DFT results

CO2 (carbon dioxide) (space group P4_2/mnm, tetragonal), at 3 GPa by LDA → V/N 10 A^3/atom; vs measured: CO2 (Pa-3) at ambient pressure: volume 14.82 Å³/atom (150 K, diffraction)
Nb2WCo4Ag (space group Pmmm, orthorhombic) by r²SCAN → first-shell Co bond distance (max.) 2.763 angstrom
Zr6CrSb2 (space group P-62m, hexagonal) by r2SCAN+rVV10 → density of states within about 0.2 eV of the Fermi energy 0.838 states/eV per atom
W4S6TeSe (space group P1) by GFN1-xTB (tight binding) (remark: doubtful: it relaxed to a cell whose proportions differ from the given one's by over 8%) → CBM effective mass 0.74 mₑ
Mn2NbVO8 (space group P2/m, monoclinic) by HSE06 → calculated E_gap 0.0 eV
RbBeAs (space group P6_3/mmc, hexagonal), on the lattice of RbBeP by PBEsol → calculated Eg (direct) 0.577 eV
KAuCdS2 (space group P2/c), +0.5% uniaxial strain along [100] by HSE06 → unit-cell parameter a 7.018 angstrom, b-axis length 5.571 angstrom, lattice constant c 7.151 angstrom, calculated density 5.054 g/cm³, avg. NN distance rNN 2.555 angstrom, shortest center-to-vertex distance in the S coordination polyhedron 2.309 angstrom
RbF (rubidium fluoride) (space group R3m, rhombohedral) by HSE06 (remark: doubtful) → harmonic average of the effective mass of holes over crystal directions 3.694 mₑ
In2Ge (space group Fm-3m) by PBEsol → lowest zone-centre optic mode frequency (negative when imaginary) 101.6 cm-1
CrPt6Cu (space group Fm-3m, cubic), at 4 GPa by PBEsol → V/N 14 A^3/atom
Sr2PtAuAl12 (space group I4/mmm, tetragonal) by PBEsol → formation enthalpy -0.4 eV atom⁻¹
Zr2N2O (space group I4/mmm), +1% biaxial strain in the (100) plane by SCAN+rVV10 → V/N 18 A^3/atom
Fe2Pt4SeS3 (space group Cm, monoclinic) by r2SCAN+rVV10 → V/N 15 A^3/atom
Mg2AuInS4 (space group Amm2, orthorhombic) by PBEsol → V/N 23 A^3/atom
C2ZnN2Se2 (space group P2_1/c, monoclinic) by r2SCAN+D3(BJ)-ATM → CBM effective mass 1.10 mₑ
LaSeCl (space group Pmmn), on the lattice of YSeCl by HSE06+D3 (remark: doubtful) → CBM effective mass 0.72 mₑ
C4H6I2N2Zn (space group Cmcm, orthorhombic), at 2 GPa by MS1 (remark: doubtful) → harmonic average of the effective mass of holes over crystal directions 0.836 mₑ
Ca2Hf2S3O3 (space group Fmm2), on the lattice of Ca2Ti2S3O3 by GAM → CBM effective mass 0.57 mₑ
ZrSeTe (space group I2_12_12_1, orthorhombic) by vdW-DF3-opt1 (remark: doubtful: it relaxed to a cell whose proportions differ from the given one's by over 8%) → V/N 34 A^3/atom
SnPb4S3Se2 (space group I4/mmm, tetragonal) by MGGAC → harmonic average of the effective mass of holes over crystal directions 0.141 mₑ
NbIr2Co (space group Ama2) by PBEsol → density of states within about 0.2 eV of the Fermi energy 0.587 states/eV per atom, Hill shear modulus 169.2 GPa, E_Hill 430.4 GPa, Hill-averaged Poisson ratio 0.272, vL (polycrystal) 5.777 km/s, transverse acoustic velocity vT in polycrystalline form 3.234 km/s
Pd3TiTeSe7 (space group Cm, monoclinic) by r2SCAN+D3(BJ) → density of states within about 0.4 eV of the Fermi energy 0.342 states/eV per atom
Mn4C (space group Pm-3m, cubic) by HSE06 → calculated E_gap 0.0 eV
Sn5Zn2Se3Te4 (space group Imm2) by WC → density of states within about 0.4 eV of the Fermi energy 0.207 states/eV per atom